Simulation summary

In2AuSb (indium gold antimonide) (#216); MACE-MPA-0 (machine-learned potential); second-order elastic constant C11: 55.43 GPa; second-order elastic constant C12: 56.89 GPa; second-order elastic constant C44: -13.13 GPa
Li-Au-Sn compound Li2AuSn (#216); GGA-PBEsol; average volume per atom: 16.8 Å3/atom; vs measured: volume = 16.68 Å³/atom (diffraction)
GST124 (GeSb2Te4), two-dimensional structure; DFT-LDA (remark: doubtful); me*: 0.09 m_0
WC-type molybdenum phosphide; PET-OMat-S (machine-learned potential); average volume per atom: 14.5 Å3/atom; vs measured: volume = 14.35 Å³/atom (diffraction)